Computed values

[DFT-PBEsol] LaAlPbGe (#156): energy of formation = -0.34 eV/atom
[AM05] GaAl3P2Sb2 (#8): hole mass (harmonic mean over directions) = 0.202 m_e
[DFT-PBEsol] Y8GaSe4S3 (#166), substitutional bromine on the selenium site (site 2 of 2), 1/8 substitution: density of states within about 0.4 eV of the Fermi level = 0.376 states/eV per atom
[mBEEF] Ir3Al4 (#166): density of states within about 0.2 eV of the Fermi level = 0.421 states/eV per atom
[DFT (LDA)] Mg3Y3Cu2Ga (#157): density of states within about 0.4 eV of the Fermi level = 0.748 states/eV per atom
[DFT-PBEsol] Y6Al2C (Fm-3m) (remark: without LO-TO splitting): top optical phonon = 452 cm-1
[DFT-HSE06] GaO (#44), (110) face, slab thickness = 5.8 Å: work function = 5.10 eV
[DFT-PBEsol] In5AlAsP3Sb2 (#6): volume = 27.9 Å³/atom
[DFT (LDA)] zircon-type LuVO4: theoretical band gap = 2.95 eV; vs experimental value: band gap = 3.87 eV (luminescence excitation spectra)
[DFT-HSE06] Rh2In5 (C2/m): density of states within about 0.4 eV of the Fermi level = 0.255 states/eV per atom
[DFT-PBEsol] Co3Si2Ge (#164): volume = 10.9 Å³/atom
[DFT-PBEsol] LaCeCoNiN (Imma): net moment = 0.16 μB/atom
[WC] Rh2PdAl3 (#123), substitutional mercury on the aluminum site (8-fold site), doped with 16.7% mercury: density of states within about 0.4 eV of the Fermi level = 0.318 states/eV per atom
[SG4] Ru (#166), (11-20) face, slab thickness = 6.7 Å: work function = 4.41 eV; vs experimental value: Ru (hcp, P63/mmc): work function = 4.52 eV (photoelectric)
[DFT-r2SCAN] Hf2TiS6, neutral vacancy on the titanium sublattice in a sheet, vs. pure elements, 36 atoms/cell: defect formation energy = 8.97 eV
[DFT (LDA)] Ti5GaSi2 (#140): density of states within about 0.4 eV of the Fermi level = 1.127 states/eV per atom
[DFT-r2SCAN] K2SiAs2 (Ibam), neutral Ne interstitial, 30-atom cell: largest shift of a host atom = 0.112 Å
[PBEsol+DMFT] Sc2Ru3Co (#166): largest lasting moment of a d shell in the paramagnet = 0.391 μB, largest instantaneous moment of a d shell = 1.534 μB
[DFT-PBEsol] Nb4SiBi2, slab model of the (100) surface, thickness: approx. 10 Å, indexing: ordered cell, substitution: Ta for outermost Nb: mean distance to the nearest neighbour = 2.641 Å, height between the outermost atoms = 9.126 Å, distance from a replaced site to the nearest atom of the rest of the film = 2.534 Å
[DFT-PBEsol] Al4Zr2C5 (#166), substitutional silver on the zirconium site, 1/6 substitution: substitution energy = 6.75 eV
[DFT-r2SCAN] RbAgO2 (#47), substitutional nitrogen on the oxygen site, 1/16 substitution: substitution energy = 3.62 eV
[HISS] La2WN4 (Fddd), (010) surface, 8.0 Å film: theoretical smallest direct gap = 2.191 eV
[HISS] ZrAuIn (#186), (11-20) face, slab thickness = 9.1 Å (remark: doubtful: it includes the strain energy of another functional's geometry): surface energy = 1.74 J/m2
[PET-MAD-S 1.6 (machine-learned potential)] Ti2VSi2Ge (#65): volume = 14.4 Å³/atom
[DFT-HSE06] Pt2Pd13 (P-1), neutral Pd vacancy (site 6 of 7), 30-atom cell: density of states within about 0.4 eV of the Fermi level = 1.237 states/eV per atom
[DFT-HSE06] Mg2La3Ag (#123), (101) face, slab thickness = 11.0 Å: density of states within about 0.2 eV of the Fermi level = 0.790 states/eV per atom
[rMS-RPBEl] AlHfNbO6 (#102), (100) face, slab thickness = 9.3 Å: electron affinity = 4.55 eV
[DFT-r2SCAN] ScIrAu2 (#123), neutral hydrogen interstitial, 32 atoms per supercell: density of states within about 0.4 eV of the Fermi level = 0.191 states/eV per atom
[r2SCAN+rVV10] CaCu3Si2Ge2O12 (C2/m): volume = 8.8 Å³/atom
[r2SCAN+D3(BJ)] CdI2-type NiO2, substitutional silicon on the nickel site, 1/9 substitution (remark: doubtful): theoretical widest gap near the Fermi level = 1.425 eV, theoretical gap between filled and empty levels = 1.425 eV
[mBEEF] Sn2Pt2S7Te (#8), neutral tellurium-on-tin antisite (next to 5 S and 1 Te), vs. pure elements, 24 atoms/cell (remark: doubtful: it includes the strain energy of another functional's geometry): defect formation energy = 1.85 eV
[HLE17] W (Pm-3n), Cu substituting for W (12-fold site), 1 in 32: density of states within about 0.4 eV of the Fermi level = 0.538 states/eV per atom